DFT results

| formula | space group | case | lab value | method | result |
|---|---|---|---|---|---|
| FeMg<sub>2</sub>H<sub>6</sub> | No. 225 | - | - | DFT-HSE06 | calculated minimum direct band gap 4.25 eV |
| Cu2ZnSiTe4 | I-42m | - | - | HSE06+D3 | formation energy -0.2 eV per atom |
| AuLiF<sub>4</sub> | No. 12 | - | AuLiF4 (C2/c): volume 12.22 Å³/atom (diffraction) | DFT-r2SCAN | atomic volume 13 Å³/atom |
| Hg<sub>2</sub>CuCs<sub>2</sub>O<sub>4</sub> | No. 10 | - | - | r2SCAN+rVV10 | calculated VBM–CBM gap 1.3 eV |
| Zn<sub>2</sub>GdCaGe<sub>2</sub> | No. 164 | - | - | DFT-r2SCAN | K<sub>0</sub> 68 GPa |
| RbYMgF6 | F-43m | - | - | DFT-r2SCAN | net spin moment 0.0 μB/atom |
| ULuBa<sub>2</sub>O<sub>6</sub> | No. 225 | - | - | r2SCAN+U | crystal density 7.98 g/cm^3; energy above the convex hull of competing phases 16 meV/atom |
| CaSb<sub>2</sub>O<sub>6</sub> | No. 136 | - | - | DFT-PBE | crystal density 5.42 g/cm^3; cohesion energy 4.62 eV per atom |
| ZrScTlS<sub>6</sub> | No. 12 | - | - | r2SCAN+rVV10 | atomic volume 22 Å³/atom |
| ZnNa<sub>2</sub>S<sub>2</sub> | No. 72 | - | - | DFT-PBE | atomic volume 22 Å³/atom |
| Ir<sub>5</sub>Y<sub>2</sub>B<sub>2</sub> | No. 166 | - | - | DFT-PBE | shear modulus of elasticity 96.9 GPa; Young's modulus of elasticity 253 GPa |
| Li4Mn3O8 | F222 | - | - | r2SCAN+U | net spin moment 0.6 μB/atom |
| PtPb<sub>2</sub>I<sub>6</sub> | No. 14 | - | - | r2SCAN+rVV10 | atomic volume 39 Å³/atom |
| MnTcCl6 | P312 | - | - | r2SCAN+U | maximum local magnetic moment 4.46 μB; spontaneous magnetization 0.00 T; ferromagnetic stabilization energy relative to the lowest competing magnetic order -16 meV per magnetic atom |
| AlBeB | No. 216 | - | - | r2SCAN+rVV10 | crystal density 2.57 g/cm^3; energy above the convex hull of competing phases -34 meV/atom; cohesion energy 4.73 eV per atom |
| Cs4Cu3F8 | Immm | - | - | DFT-PBE | formation energy -2.0 eV per atom |
| RhPt<sub>2</sub>Te<sub>4</sub> | No. 166 | - | - | r2SCAN+rVV10 | formation energy -0.4 eV per atom |
| ReTiMn<sub>2</sub>O<sub>6</sub> | No. 146 | - | - | r2SCAN+U | net spin moment 0.7 μB/atom |
| AlFeSr<sub>2</sub>O<sub>5</sub> | No. 46 | - | - | r2SCAN+U | calculated VBM–CBM gap 2.2 eV |
| MoTi<sub>5</sub>Sb<sub>2</sub> | No. 115 | - | - | DFT-r2SCAN | formation energy -0.4 eV per atom |
| Ba<sub>3</sub>Li<sub>4</sub>Sb<sub>4</sub> | No. 71 | - | - | DFT-PBE | crystal density 4.82 g/cm^3; energy above the convex hull of competing phases -26 meV/atom; cohesion energy 2.98 eV per atom; total density of states (TDOS) at E<sub>F</sub> 0.13 per eV per atom |
| SnBa<sub>3</sub>N | No. 194 | - | - | r2SCAN+rVV10 | maximum local magnetic moment 0.38 μB; spontaneous magnetization 0.06 T; magnitude of the spin polarisation of the Fermi-level density of states 48 %; ferromagnetic stabilization energy relative to the lowest competing magnetic order 7.3 meV per magnetic atom |
| Sn<sub>2</sub>Hf<sub>5</sub>S<sub>12</sub> | No. 12 | spin-restricted | - | DFT-PBE | atomic volume 31 Å³/atom |
| NiInSn2 | P4/nmm | - | - | DFT-r2SCAN | crystal density 7.80 g/cm^3; cohesion energy 3.50 eV per atom; total density of states (TDOS) at E<sub>F</sub> 0.36 per eV per atom |
| BiNb<sub>2</sub> | No. 139 | - | - | DFT-PBE | net spin moment 0.0 μB/atom |
| LaFeNi8Cu4 | I4/mcm | - | - | DFT-r2SCAN | crystal density 8.49 g/cm^3; energy above the convex hull of competing phases 77 meV/atom; cohesion energy 4.45 eV per atom; total density of states (TDOS) at E<sub>F</sub> 0.71 per eV per atom |
| Ca<sub>2</sub>PI | No. 166 | - | - | DFT-HSE06 | calculated VBM–CBM gap 2.4 eV |
| Co<sub>2</sub>FeMn<sub>2</sub> | No. 139 | - | - | DFT-r2SCAN | atomic volume 12 Å³/atom |
| CrCoRbF<sub>6</sub> | No. 216 | - | - | DFT-r2SCAN | maximum local magnetic moment 2.62 μB; spontaneous magnetization 0.56 T; ferromagnetic stabilization energy relative to the lowest competing magnetic order 15 meV per magnetic atom |
| RbCa2InI6 | P21/m | - | - | DFT-HSE06 | calculated minimum direct band gap 4.20 eV |
| HgLu<sub>2</sub>Te<sub>4</sub> | No. 227 | - | - | r2SCAN+rVV10 | atomic volume 34 Å³/atom |
| HgSc2Se4 | P2/m | - | - | DFT-HSE06 | calculated minimum direct band gap 1.41 eV |